Within PET-MAD-S 1.6 (machine-learned potential), Cs2AgScCl6 in P4/mmm, tetragonal is found to have a B0 of 22 GPa. Zn4Te3S in Cc (P1 order with 42% unlike pairs) was studied in PW91, where its longitudinal wave speed cL in a polycrystal equals 3.872 km s⁻¹, its polycrystalline transverse sound velocity equals 2.044 km s⁻¹ and its Debye temperature (elastic) equals 225.1 K. WTiSe2Te2 in P-6m2 was studied in rev-vdW-DF2, where its formation energy from the elements equals -0.50 eV per atom. Within rev-vdW-DF2, W2Se3Te in P3m1 (+2.4% uniaxial strain along [1-100]) is found to have a volume of 22.1 Å³/atom. In5AlN3As3 in Cm, monoclinic was studied in GGA-PBE, where its formation energy from the elements equals -0.07 eV per atom. PdPtGe in Pm, monoclinic was studied in GGA-PBE, where its formation energy from the elements equals -0.44 eV per atom. Within PET-MAD-S 1.6 (machine-learned potential), Li3SI in R3, rhombohedral is found to have a Voigt–Reuss–Hill shear modulus of 13.91 GPa, a Hill-averaged Young's modulus of 35.18 GPa, an elastic constant C11 of 43.73 GPa, an elastic constant C12 of 13.64 GPa, an elastic constant C13 of 16.26 GPa and an elastic constant C33 of 45.04 GPa. SiC (silicon carbide) in R-3m, rhombohedral was studied in GGA-PBEsol (remark: without LO-TO splitting), where its maximum zone-center phonon frequency (no LO-TO splitting) equals 904 1/cm. When SiC (3-layer polytype, F-43m) is measured, the highest zone-centre phonon is 795 cm⁻¹ (Raman). Within r²SCAN, Sc3YGaN5 in R3m, rhombohedral is found to have an effective mass of electrons of 0.33 m0. PbZrO3 (lead zirconate) in Pm-3m, cubic (on the lattice of PbTiO3) was studied in GGA-PBEsol, where its hole effective mass (harmonic mean over directions) equals 0.380 m0. Within GGA-PBEsol, α-gallium nitride (remark: without LO-TO splitting) is found to have a maximum zone-center phonon frequency (no LO-TO splitting) of 698 1/cm. In the lab, GaN (P63mc) shows a highest zone-centre phonon of 692 cm⁻¹ (300 K, inelastic x-ray scattering). Within LDA, tetragonal bismuth ferrite (at 2 GPa) is found to have a volume of 12.3 Å³/atom. Experimentally, BiFeO3 (R3c) at ambient pressure has a volume of 12.46 Å³/atom (298 K, diffraction). Al3P2As in I-4m2, tetragonal was studied in MACE-MPA-0+D3(BJ) (machine-learned potential) (remark: without LO-TO splitting), where its maximum zone-center phonon frequency (no LO-TO splitting) equals 439 1/cm. Within LDA, a sheet of WMoS4 (remark: doubtful: it includes the strain energy of another functional's geometry) is found to have a formation energy from the elements of -1.06 eV per atom. Within PBE+U, MgZn3Cr8O16 in Cm, monoclinic is found to have a volume of 10.9 Å³/atom. Within PET-OMat-S (machine-learned potential), FePtPdNi in Pmmm, orthorhombic (-1% uniaxial strain along [001]) is found to have a strain energy of 0.636 meV atom⁻¹ and a stress along the uniaxial loading direction (positive for tension) of -1.509 GPa. Within SCAN, Tl2NCl in Pmn21, orthorhombic (remark: doubtful: it includes the strain energy of another functional's geometry) is found to have a formation energy from the elements of 0.03 eV per atom. Within GGA-PBE, InGa2P3 in Imm2 is found to have a volume of 22.7 Å³/atom. Within LAK, NiPt in R-3m (remark: doubtful: it includes the strain energy of another functional's geometry) is found to have a formation energy from the elements of -0.21 eV per atom. In the lab, NiPt (P4/mmm) shows a formation enthalpy of -19 kJ/mol, or -0.096 eV/atom (298 K, calorimetry). Within r²SCAN, rock-salt PbSe in Fm-3m is found to have a volume of 29.4 Å³/atom. Experiment gives it a volume of 28.67 Å³/atom (298 K, diffraction). Within GGA-PBE, ScNb3 in P2/m (-3% uniaxial strain along [100]) (remark: doubtful) is found to have a strain energy of 4.245 meV atom⁻¹. Within GGA-PBEsol, NaLiBi2O6 in R3 is found to have a formation energy from the elements of -1.23 eV per atom. TaVS5 in Pm was studied in GGA-PBE, where its average distance from the S site to the atoms in its nearest-neighbour shell equals 2.383 Å. Within SevenNet-l3i5 (machine-learned potential), LiNbCl3 in P63/mmc, hexagonal (remark: without LO-TO splitting) is found to have a maximum zone-center phonon frequency (no LO-TO splitting) of 375 1/cm.